Formula	Space group	Functional	Result	experiment
SrMg2N2	P-3m1	HSE06	calculated smallest valence-to-conduction band separation at the same k-point 2.97 eV; calculated SOC-corrected band gap 2.96 eV	-
ordered Cd0.2Zn0.8S	P3m1	HSE06+D3	calculated smallest valence-to-conduction band separation at the same k-point 2.66 eV; calculated SOC-corrected band gap 2.63 eV; crystal density 4.39 g/cc; energy relative to competing phases 21 meV atom⁻¹	Cd0.2Zn0.8S (alloy, F-43m): band gap = 3.25 eV (film, 190 nm, optical absorption)
MgTe	F-43m	HSE06	calculated smallest valence-to-conduction band separation at the same k-point 3.32 eV; calculated SOC-corrected band gap 3.04 eV	band gap = 3.5 eV (quoted in the Experimental column of Table 1), band gap = 3.4 eV (zincblende, direct, low temperature)
MgCd4Te5	R3m	HSE06	calculated smallest valence-to-conduction band separation at the same k-point 1.78 eV; calculated SOC-corrected band gap 1.49 eV	-
GaSiTe	R-3m	HSE06	calculated smallest valence-to-conduction band separation at the same k-point 1.71 eV; calculated SOC-corrected band gap 1.29 eV	-
BaThCl6	P-6	HSE06	calculated smallest valence-to-conduction band separation at the same k-point 5.42 eV	-
Mn3Ga2Si3O12	Ia-3d	r2SCAN+U	calculated smallest valence-to-conduction band separation at the same k-point 3.92 eV; calculated SOC-corrected band gap 3.86 eV	-
K2AsP2	Fmmm	HSE06	calculated smallest valence-to-conduction band separation at the same k-point 1.12 eV	-
half-Heusler LiZnAs	-	HSE06	calculated smallest valence-to-conduction band separation at the same k-point 1.51 eV; calculated SOC-corrected band gap 1.41 eV; crystal density 4.68 g/cc; energy relative to competing phases -118 meV atom⁻¹	band gap = 1.5 eV (direct), band gap = 1.51 eV, density = 4.58 g/cm³ (zincblende)
monoclinic Li2ZrO3	C2/c	PBE0	calculated smallest valence-to-conduction band separation at the same k-point 6.35 eV; crystal density 4.20 g/cc; energy relative to competing phases 8 meV atom⁻¹	smallest direct gap = 5.5 eV (powder, UV-vis diffuse reflectance), density = 4.15 g/cm³
KLiGd2Mo4O16	C2/c	HSE06	calculated smallest valence-to-conduction band separation at the same k-point 4.75 eV	-
YInSe3	Pnma	HSE06	calculated smallest valence-to-conduction band separation at the same k-point 1.33 eV; calculated SOC-corrected band gap 1.17 eV	-
Bi3ZrGe6O18	P3	HSE06	calculated smallest valence-to-conduction band separation at the same k-point 1.16 eV	-
Sr3GaN3	P6_3/m	HSE06	calculated smallest valence-to-conduction band separation at the same k-point 1.53 eV; calculated SOC-corrected band gap 1.42 eV	-
brownmillerite Sr2In2O5	Ima2	HSE06	calculated smallest valence-to-conduction band separation at the same k-point 2.32 eV	-
Ag2Al2Te3Se	C2	HSE06	calculated smallest valence-to-conduction band separation at the same k-point 2.07 eV; calculated SOC-corrected band gap 1.91 eV	-
AcTaO4	Cmc2_1	HSE06	calculated smallest valence-to-conduction band separation at the same k-point 4.84 eV; calculated SOC-corrected band gap 4.68 eV	-
V2SiO5	P-1	HSE06	calculated smallest valence-to-conduction band separation at the same k-point 3.04 eV; crystal density 4.20 g/cc; energy relative to competing phases 24 meV atom⁻¹	-
AgSbTe	Pnma	HSE06	calculated smallest valence-to-conduction band separation at the same k-point 0.14 eV	-
K2SrTa2O7	I4/mmm	HSE06	calculated smallest valence-to-conduction band separation at the same k-point 4.08 eV	-
MgCdSi2P4	I-4	HSE06	calculated smallest valence-to-conduction band separation at the same k-point 2.09 eV	-
ordered Sn0.5Ge0.5O2	Cmmm	HSE06	calculated smallest valence-to-conduction band separation at the same k-point 2.93 eV	-
NiTeO4	P2_1/c	HSE06	calculated smallest valence-to-conduction band separation at the same k-point 2.83 eV; crystal density 6.32 g/cc; energy relative to competing phases -58 meV atom⁻¹	-
MnGa2S4	I-4	HSE06	calculated smallest valence-to-conduction band separation at the same k-point 3.58 eV	band gap = 3.75 eV (single crystal, along c, spectroscopic ellipsometry)
Sr2Ti3O8	C2/m	HSE06	calculated smallest valence-to-conduction band separation at the same k-point 4.67 eV	-
rhombohedral KNbO3	R3m	r²SCAN	calculated smallest valence-to-conduction band separation at the same k-point 3.64 eV	-
In5SnSb3Te	P1	HSE06+D3	calculated smallest valence-to-conduction band separation at the same k-point 0.53 eV; calculated SOC-corrected band gap 0.31 eV; crystal density 5.81 g/cc; energy relative to competing phases 29 meV atom⁻¹	-
MgTa2O6	Pm-3	HSE06	calculated smallest valence-to-conduction band separation at the same k-point 4.64 eV; calculated SOC-corrected band gap 4.52 eV	MgTa2O6 (P42/mnm): optical gap = 4.28 eV (at an unstated temperature, from the absorption edge in transmission, on a single crystal)
wurtzite LiBr	-	HSE06	calculated smallest valence-to-conduction band separation at the same k-point 6.13 eV; calculated SOC-corrected band gap 5.97 eV; crystal density 2.86 g/cc; energy relative to competing phases -908 meV atom⁻¹	LiBr (Fm-3m): band gap = 7.9 eV, optical gap = 7.2 eV (lowest absorption peak), density = 3.464 g/cm³ (298 K, given as specific gravity)
La3IrO7	Cmcm	HSE06	calculated smallest valence-to-conduction band separation at the same k-point 1.38 eV	-
Ca5Sb2Te2	Cmce	HSE06	calculated smallest valence-to-conduction band separation at the same k-point 1.32 eV; calculated SOC-corrected band gap 1.13 eV; crystal density 4.08 g/cc; energy relative to competing phases 27 meV atom⁻¹	-
Sr5Mn5O13	P4/m	HSE06	calculated smallest valence-to-conduction band separation at the same k-point 1.99 eV	-